compound  space group  system  experiment  method  remark  result
Co₂NiSi₆  P3̄m1, #164  +2.4% biaxial strain parallel to (112̄0)  -  PBE  -  average volume per atom 13 Å³/atom
α-NaH₂N  Fddd, #70  -  -  mBJ  -  calculated band gap 5.1 eV
α-titanium nitride bromide  -  -  a = 3.349, b = 3.927, c = 8.332 Å (diffraction, on the paper's own axes)  PBE+D3(BJ)  -  lattice constant a 3.347 Å; b-axis length 3.925 Å; unit-cell edge length c 8.265 Å; density ρ 4.336 g/cm^3; ⟨d_NN⟩ 2.199 Å; minimum distance from Ti to its nearest neighbors 2.000 Å
Ba2ZrTiO6  P4mm  -  -  r2SCAN  doubtful  average volume per atom 14 Å³/atom
InGaAl₂As₃Sb  P2₁, #4  -  -  PBEsol  -  minimum distance from Al to its nearest neighbors 2.455 Å; distance from aluminum to the furthest atom in its first coordination sphere 2.631 Å
Bi₂V₄O₁₁  C2/m, #12  -  -  PBE+U  -  highest spin magnetic moment among all atomic sites 1.060 μB
Hf3SnO8  P-4m2  -  -  revPBE  -  average volume per atom 12 Å³/atom
AlBSb2  C2/m  -  -  rev-vdW-DF2  -  lattice constant a 11.37 Å; b-axis length 3.616 Å; unit-cell edge length c 9.483 Å; density ρ 5.286 g/cm^3; ⟨d_NN⟩ 2.204 Å; angle β between the conventional lattice vectors a and c 115.0 deg
Co3NiC2  Pm  -1.2% biaxial strain in the (001) plane  -  SevenNet-0 (machine-learned potential)  -  average volume per atom 9 Å³/atom
Ga₄P₂AsSb  Pmm2, #25  -2% biaxial strain parallel to (100)  -  PBE  -  average volume per atom 23 Å³/atom
epsilon-InSe  P-6m2  -2.4% biaxial strain in the (0001) plane, other dimensions held  -  LDA  -  energy relative to the unstrained structure 10.39 meV atom⁻¹; half-trace of the in-plane stress tensor (compression negative) -2.591 GPa
LiAuS₂  P1̄, #2  P1̄-type order, 46% pairs of dissimilar atoms  -  HSE06@PBE  -  calculated band gap 1.0 eV
InGaO3  R3m  -  InGaO3 (P63/mmc): volume 11.42 Å³/atom (diffraction)  SevenNet-0+D3(BJ) (machine-learned potential)  -  average volume per atom 12 Å³/atom
Mo2SeTe3  P3m1  -2.25% biaxial strain in the (0001) plane  -  PET-OMAD-S+D3(BJ) (machine-learned potential)  -  average volume per atom 21 Å³/atom
NbCo₂Al  P4/mmm, #123  -  -  MACE-MPA-0 (machine-learned potential)  without LO-TO splitting  highest Γ-point phonon frequency 318 cm⁻¹
ZrMn₄Al₈  I4/mmm, #139  -  -  PBE  -  lattice constant a 8.708 Å; unit-cell edge length c 4.953 Å
Cd₃F₂Br₂Cl₂  Fmmm, #69  under uniaxial strain of -1% in the [001] direction  -  LDA  -  average volume per atom 27 Å³/atom
silver bismuth sulfide (AgBiS₂)  R3̄m, #166  -  AgBiS2 (P-3m1): volume 22.79 Å³/atom (diffraction)  PBE  -  average volume per atom 29 Å³/atom
tin dioxide (SnO₂)  P3₂21, #154  -  SnO2 (P42/mnm): electron mass 0.3 m_e (density-of-states)  RPBE+D3  -  m_e* 0.34 mₑ
Ru₂N  R3̄m, #166  +5.4% shear deformation between [0001] and [11̄00]  -  PW91  -  mean density of states in a window of roughly ±0.2 eV centred on E_F 1.084 states/eV per atom; ⟨v_F⟩ 4.188 10⁵ m/s; energy relative to the unstrained structure 3.820 meV atom⁻¹; shear stress 1.953 GPa
V₂MoRu₃Si₃  Amm2, #38  at the lattice parameters of Ta₂MoRu₃Si₃  -  r2SCAN  -  mean density of states in a window of roughly ±0.2 eV centred on E_F 0.918 states/eV per atom
WMoO₆  P4/mmm, #123  P = 6 GPa  -  LDA  -  average volume per atom 13 Å³/atom
1T-hafnium disulfide  P3̄m1, #164  under uniaxial strain of -2% in the [11̄00] direction  -  PBE+D3(BJ)  -  avg. transverse strain ε_T 0.339 %
IrNb  P4/mmm, #123  -  density 15.2 g/cm³ (L1_0), a = 2.848, c = 3.863 Å (diffraction)  PBEsol  -  density ρ 15.22 g/cm^3; ⟨d_NN⟩ 2.783 Å; lattice constant a 2.843 Å; unit-cell edge length c 3.849 Å; avg. NN distance at the Nb site (12 neighbors) 2.803 Å